Computed values

| Formula | Space group | Method | Remark | Formation energy per atom [eV per atom] | experiment |
|---|---|---|---|---|---|
| La<sub>2</sub>Co<sub>2</sub>Ge<sub>2</sub>N | No. 12 | SevenNet-0 (machine-learned potential) | - | -0.8 | - |
| Mg<sub>2</sub>Ag<sub>2</sub>In | No. 127 | PET-OMat-S (machine-learned potential) | - | -0.2 | - |
| RhCo<sub>2</sub> | No. 129 | HSE06 | doubtful: it includes the strain energy of another functional's geometry | -0.1 | - |
| Mg4Rh2Ag3 | P-3m1 | mBEEF | - | -0.4 | - |
| Ca<sub>2</sub>Pd<sub>5</sub>PtAl<sub>4</sub> | No. 65 | SevenNet-0 (machine-learned potential) | - | -0.9 | - |
| Cd<sub>2</sub>Zn<sub>3</sub>S<sub>2</sub>Se<sub>3</sub> | No. 160 | LDA | doubtful: it includes the strain energy of another functional's geometry | -0.6 | - |
| Zr<sub>4</sub>RuOs<sub>3</sub>Fe<sub>4</sub>Sn<sub>4</sub> | No. 215 | r²SCAN+rVV10 | - | -0.2 | - |
| Ba<sub>2</sub>CaIn<sub>2</sub>Sb<sub>4</sub> | No. 12 | rev-vdW-DF2 | doubtful: it includes the strain energy of another functional's geometry | -0.7 | - |
| SrMgPt2Zn | I-4m2 | HSE06 | doubtful: it includes the strain energy of another functional's geometry | -0.8 | - |
| AgAuS<sub>2</sub> | No. 14 | HSE06 | - | -0.1 | - |
| Ra2AsI | R-3m | OFR2 | doubtful: it includes the strain energy of another functional's geometry | -1.6 | - |
| TiRu4Si2Ge | Pmmm | MACE-MPA-0 (machine-learned potential) | - | -0.6 | - |
| LaZn<sub>4</sub> | No. 63 | PET-OMat-S (machine-learned potential) | - | -0.3 | formation enthalpy -162 kJ/mol (powder, 298 K, solution calorimetry in liquid tin) |
| La4RhPd | P4/mcc | HSE06 | doubtful: it includes the strain energy of another functional's geometry | -0.6 | - |
| lead diselenide (PbSe<sub>2</sub>) | No. 205 | HSE06 | doubtful: it includes the strain energy of another functional's geometry | -0.4 | - |
| C40 NbSi2 | P6222 | LDA | doubtful: it includes the strain energy of another functional's geometry | -0.6 | formation enthalpy -138.2 kJ/mol |
| Zr<sub>2</sub>NbAu | No. 123 | HSE06 | doubtful: it includes the strain energy of another functional's geometry | -0.3 | - |
| CsRbOsO<sub>4</sub> | No. 82 | PBEsol | - | -1.4 | - |
| SrAg<sub>5</sub>In | No. 119 | SevenNet-0 (machine-learned potential) | - | -0.2 | - |
| Cu<sub>2</sub>RhSe<sub>4</sub> | No. 10 | HSE06 | doubtful: it includes the strain energy of another functional's geometry | -0.4 | - |
| ZnHg<sub>3</sub>Ge<sub>2</sub>Te<sub>8</sub> | No. 5 | PBEsol | - | -0.1 | - |
| Ba<sub>2</sub>TlPCl<sub>2</sub> | No. 187 | PBEsol | - | -1.4 | - |
| In<sub>2</sub>AlAs<sub>3</sub> | No. 20 | PBEsol | - | -0.3 | - |
| Hg<sub>2</sub>SnGeAs<sub>4</sub> | No. 82 | MACE-MPA-0+D3(BJ) (machine-learned potential) | - | 0.1 | - |
| MgNi<sub>2</sub>Si<sub>2</sub> | No. 139 | r²SCAN+rVV10 | - | -0.4 | - |
| Pt3Au2Cu4 | C2/m | PBEsol | - | -0.1 | - |
| Sr<sub>3</sub>Pd<sub>4</sub>Bi<sub>2</sub>Sb<sub>2</sub> | No. 164 | optB88-vdW | doubtful: it includes the strain energy of another functional's geometry | -0.7 | - |
| ScBi<sub>7</sub>O<sub>4</sub>S<sub>8</sub> | No. 107 | rev-vdW-DF2 | - | -1.0 | - |
| Nb<sub>5</sub>VCr<sub>2</sub> | No. 5 | r²SCAN | - | 0.1 | - |
| cubic lanthana | - | AM05 | doubtful: it includes the strain energy of another functional's geometry | -3.4 | La2O3 (A-type hexagonal, P-3m1): formation enthalpy -1790 kJ/mol (298 K) |
| Ru<sub>2</sub>BC<sub>3</sub> | No. 42 | r²SCAN | - | 0.4 | - |
| CaMg<sub>5</sub>Cu<sub>2</sub> | No. 71 | LDA | - | -0.1 | - |